{"compound": "Cu2ZnSnSe4", "space_group": "I-42m", "system": "ε_biax = +2% in the (110) plane, all other strains zero", "method": "LDA", "E_strained − E_unstrained [meV per atom]": 8.415, "direction-averaged in-plane stress σip (positive for tension) [GPa]": 3.041}
{"compound": "In4NP2As", "space_group": "Pm", "method": "r²SCAN+rVV10", "volume per atom [Å^3/atom]": 23.2}
{"compound": "SnAsS3", "space_group": "R-3", "method": "r²SCAN+rVV10", "enthalpy of formation [eV per atom]": -0.23}
{"compound": "MnGaGe", "space_group": "P4/nmm", "system": "-3.6% biaxial strain in the (100) plane, other dimensions held", "method": "r²SCAN+rVV10", "computed bandgap [eV]": 0.00}
{"compound": "Ba2Sr2Ag", "space_group": "P4/mmm", "method": "r2SCAN", "phonon resistivity ρph perpendicular to c at room temperature [micro-ohm cm]": 46.45, "ρph(300 K) along c [micro-ohm cm]": 49.04, "electron-phonon mass enhancement parameter λ": 0.227, "electron mean free path at room temperature [nm]": 7.728}
{"compound": "Zr2IrPtCu2Al2", "space_group": "P-4m2", "method": "TM", "density of states within about 0.2 eV of the Fermi energy [states/eV per atom]": 0.563}
{"compound": "ScAsS3", "space_group": "R3c", "method": "PBEsol", "computed bandgap [eV]": 1.50}
{"compound": "Pt3S2Se4", "space_group": "P3m1", "method": "optB88-vdW", "volume per atom [Å^3/atom]": 21.2}
{"compound": "YCu2Zn3", "space_group": "P6/mmm", "method": "HSE06", "volume per atom [Å^3/atom]": 16.2}
{"compound": "tetragonal BaPbO3", "space_group": "I4/mcm", "system": "ε_biax = -1% in the (100) plane", "method": "PBEsol", "remark": "doubtful: the gap is so narrow that the bands may be crossed or inverted", "computed direct band gap [eV]": 0.085}
{"compound": "GeGa4STe6", "space_group": "P-3m1", "method": "r2SCAN", "remark": "doubtful: it includes the strain energy of another functional's geometry", "enthalpy of formation [eV per atom]": -0.19}
{"compound": "Nb5Ni", "space_group": "Cmmm", "system": "pressure: 5 GPa", "method": "PBEsol", "lowest optical phonon frequency at Γ (imaginary shown as negative) [cm⁻¹]": 107.5}
{"compound": "MoVCu2Ge4", "space_group": "P4mm", "method": "r2SCAN", "enthalpy of formation [eV per atom]": -0.04}
{"compound": "KInO2", "space_group": "P6_3/mmc", "method": "AK13", "average electronic part of the relative permittivity": 3.306, "n∞ (orientational average)": 1.818, "ne − no": -0.155}
{"compound": "RuRhZnSn", "space_group": "F-43m", "method": "PBEsol", "volume per atom [Å^3/atom]": 14.7}
{"compound": "Ba2Mg2As2O", "space_group": "P6_3/mmc", "method": "PBEsol", "remark": "without LO-TO splitting", "maximum zone-center phonon frequency (no LO-TO splitting) [cm⁻¹]": 563}
{"compound": "Ti2HfC", "space_group": "P6_3/mmc", "method": "HSE06", "enthalpy of formation [eV per atom]": -0.53}
{"compound": "CuAu-ordered GaAlN2", "space_group": "P-4m2", "system": "at 10 GPa", "method": "r2SCAN", "computed bandgap [eV]": 3.71}
{"compound": "Mg2PdAg", "space_group": "Fm-3m", "method": "r2SCAN", "density [g/cm³]": 6.508, "mean nearest-neighbour distance [angstrom]": 2.793, "lattice constant a [angstrom]": 6.450, "mean Pd-site bond distance (CN = 8) [angstrom]": 2.793}
{"compound": "MgHg3Te4", "space_group": "P-43m", "method": "M06-SX", "volume per atom [Å^3/atom]": 34.9}
{"compound": "Nb3Ni2", "space_group": "I4/mmm", "method": "HSE06", "remark": "without LO-TO splitting", "maximum zone-center phonon frequency (no LO-TO splitting) [cm⁻¹]": 248}
{"compound": "VNbW2C2", "space_group": "Pm", "method": "r2SCAN", "volume per atom [Å^3/atom]": 12.4}
{"compound": "CdZn3Se4", "space_group": "P-4m2", "method": "HSE06", "computed bandgap [eV]": 2.01, "measured": "CdZn3Se4 (alloy, F-43m): band gap = 2.46 eV (film, 15 K, photoluminescence)"}
{"compound": "rock-salt GaSb", "method": "HSE06", "remark": "without LO-TO splitting", "maximum zone-center phonon frequency (no LO-TO splitting) [cm⁻¹]": 114, "measured": "GaSb (zinc blende, F-43m): highest zone-centre phonon = 225.6 cm⁻¹ (Raman scattering)"}
{"compound": "MoAlSi", "space_group": "Fdd2", "method": "HSE06", "Debye characteristic temperature from elastic data [K]": 628.5}
{"compound": "Sn2Ge9C", "space_group": "P3m1", "method": "HSE06", "computed bandgap [eV]": 0.00}
{"compound": "BaAu3B2", "space_group": "P6/mmm", "method": "r2SCAN", "enthalpy of formation [eV per atom]": 0.17}
{"compound": "Zn4SeS3Br4", "space_group": "P1", "method": "WC", "computed bandgap [eV]": 1.85}
{"compound": "AgC2N3", "space_group": "Pnma", "system": "-3% axial strain in the [001] direction", "method": "r2SCAN", "lowest optical phonon frequency at Γ (imaginary shown as negative) [cm⁻¹]": -32.61, "average electronic part of the relative permittivity": 3.443, "n∞ (orientational average)": 1.855}
{"compound": "SrZnO2", "space_group": "R-3m", "system": "ε_biax = +2% in the (10-10) plane", "method": "PBEsol", "lowest optical phonon frequency at Γ (imaginary shown as negative) [cm⁻¹]": 114.6, "average electronic part of the relative permittivity": 3.438, "n∞ (orientational average)": 1.854}
{"compound": "CaZnGe", "space_group": "F-43m", "method": "HSE06", "computed bandgap [eV]": 0.00}
{"compound": "RuRh3Al4", "space_group": "P4/mmm", "method": "r2SCAN", "remark": "without LO-TO splitting", "maximum zone-center phonon frequency (no LO-TO splitting) [cm⁻¹]": 416}